Calculated properties

Within PBE+D3(BJ), TaMoS4 [#187] (-1.2% isotropic strain within the (0001) plane) is found to have a lattice strain perpendicular to the (0001) planes of 0.300 %.

Zr5VN6 [#12] was studied in MACE-MPA-0 (machine-learned potential), where its wavenumber of the lowest-lying optical phonon at the Brillouin zone centre (negative if imaginary) equals 83.93 1/cm.

CdGa2SnO6 [#164] (-1% isotropic strain within the (0001) plane) was studied in CHGNet 0.3.0+D3(BJ) (machine-learned potential), where its average volume per atom equals 12 A^3/atom.

SnCl4 [#13] was studied in PBE+D3(BJ) (remark: doubtful), where its hole effective mass mh* harmonically averaged over directions equals 2.016 mₑ.

Within PBE, a two-dimensional crystal of SnS (remark: without LO-TO splitting) is found to have a highest optical phonon frequency at Γ of 292 1/cm.

Within r2SCAN, YAlN2 [#156] is found to have an average electron effective mass of 0.26 mₑ.

Within GW (G₀W₀@LDA), RbCl [Pm-3m] (-0.5% biaxial strain in the (110) plane) is found to have a calculated VBM–CBM gap of 7.8 eV. When unstrained RbCl (Fm-3m) is measured, the band gap is 8.5 eV.

GaAl2N3 [#164] (+3.6% isotropic strain within the (10-10) plane) was studied in GW (G₀W₀@PBEsol), where its calculated lowest direct bandgap equals 4.732 eV. As measured, GaAl2N3 (alloy, P63mc) has a band gap of 4.87 eV (film, optical transmittance and reflectance).

ZrSi2 [#70] (-1.5% isotropic strain within the (001) plane) was studied in PBEsol, where its a equals 4.987 Å, its b lattice parameter equals 8.459 Å, its lattice parameter c equals 8.986 Å, its volumetric mass density equals 5.165 g/cm3, its average distance from each atom to its closest neighbor equals 2.645 Å and its shortest Zr–X distance (X in the first shell) equals 2.690 Å. Measurements on unstrained ZrSi2 (orthorhombic, Cmcm) find a density of 4.88 g/cm³ (theoretical density).

TaW3N4 [#38] (+1% isotropic strain within the (001) plane) was studied in PBE, where its a equals 2.922 Å, its b lattice parameter equals 5.861 Å, its lattice parameter c equals 9.952 Å, its volumetric mass density equals 15.36 g/cm3, its average distance from each atom to its closest neighbor equals 2.211 Å and its shortest N–X distance (X in the first shell) equals 2.203 Å.

Within r2SCAN+rVV10, Hf3Zr3C4 [P3m1] (remark: doubtful: it includes the strain energy of another functional's geometry) is found to have a formation energy of -0.9 eV/atom.

Hf2SiN4 [#9] was studied in PBEsol, where its hole effective mass mh* harmonically averaged over directions equals 2.358 mₑ.

Within PBE, K2O6BrCl [#8] is found to have an average volume per atom of 17 A^3/atom.

Within PBEsol, SiO2 [#180] (+0.75% isotropic strain within the (10-10) plane) is found to have a total energy per atom referenced to zero strain of 0.962 meV atom⁻¹ and an avg. in-plane stress (+ = tension) of 1.540 GPa.

Within PBE, vacancy-ordered double perovskite Rb2SnBr6 [#225] is found to have a volumetric mass density of 3.839 g/cm3, an average distance from each atom to its closest neighbor of 2.926 Å, an a of 11.00 Å and a d_avg (Br site to first-shell neighbours) of 2.651 Å. When it is measured, a = 10.58 Å (K2PtCl6 type).

LaGdO3 [#156] was studied in r2SCAN (remark: doubtful: it includes the strain energy of another functional's geometry), where its formation energy equals -3.7 eV/atom.

AuTlO2 [#166] was studied in revPBE+D3(BJ), where its density of states N(E) averaged over approximately EF ± 0.2 eV equals 0.309 states/eV per atom and its mean carrier speed at the Fermi energy equals 3.283 10⁵ m/s.

Within PBEsol, MgZnPI [#156] (P = 4 GPa) is found to have a relative volume variation of -10.47 %.

In6SbAs2P3 [#157] (+2% isotropic strain within the (0001) plane) was studied in PBE+D3(BJ), where its average volume per atom equals 29 A^3/atom.

Within HSE06@PBE, Al2PSb [R3m] (+3.6% shear strain between [1-100] and [11-20]) is found to have a calculated VBM–CBM gap of 0.8 eV.

Within PBE+U, AgCrF4 [P2/c] is found to have a maximum site-projected spin moment of 2.930 μB.

Within r2SCAN, Hf2Nb2CrN5 [#139] ((001) plane strained biaxially by +2.4%, remaining dimensions unchanged) is found to have a net spin moment of 0.2 μB per atom.

PbFCl-type SrFBr (+3.6% [001]/[110] shear strain) was studied in PBEsol, where its average electron effective mass equals 0.50 mₑ.

Within LDA, ZrTiS4 [#164] ((0001) plane strained biaxially by +2.4%, remaining dimensions unchanged) is found to have a total energy per atom referenced to zero strain of 11.96 meV atom⁻¹ and an avg. in-plane stress (+ = tension) of 4.052 GPa.

Within PBEsol, Hf3ZrMoWN6 [#146] ((0001) plane strained biaxially by +2.4%, remaining dimensions unchanged) is found to have a density of states N(E) averaged over approximately EF ± 0.4 eV of 0.436 states/eV per atom, a total energy per atom referenced to zero strain of 24.20 meV atom⁻¹ and an avg. in-plane stress (+ = tension) of 13.65 GPa.

CuAl4 [#68] was studied in PBEsol, where its wavenumber of the lowest-lying optical phonon at the Brillouin zone centre (negative if imaginary) equals 63.46 1/cm.

Au2Na [#227] was studied in PBEsol, where its density of states N(E) averaged over approximately EF ± 0.2 eV equals 0.232 states/eV per atom.

TaCo2Al [P4/mmm] was studied in r2SCAN, where its wavenumber of the lowest-lying optical phonon at the Brillouin zone centre (negative if imaginary) equals 145.4 1/cm.

Within PBEsol, a two-dimensional crystal of Sn2PtS2Se4 (in-plane strain: +3.2%, biaxial) is found to have a calculated lowest direct bandgap of 1.330 eV.

V4CN3 [#221] was studied in GFN1-xTB (tight binding) (remark: without LO-TO splitting), where its highest optical phonon frequency at Γ equals 505 1/cm.

Ca5OTe4 [#139] was studied in PBEsol, where its volumetric mass density equals 4.258 g/cm3, its average distance from each atom to its closest neighbor equals 2.783 Å, its a equals 4.354 Å, its lattice parameter c equals 29.90 Å and its Te-site bond length averaged over the 6 nearest neighbours equals 3.135 Å.

BaPbZr2O6 [#25] (-2% isotropic strain within the (001) plane) was studied in HSE06@PBE, where its calculated lowest direct bandgap equals 5.140 eV.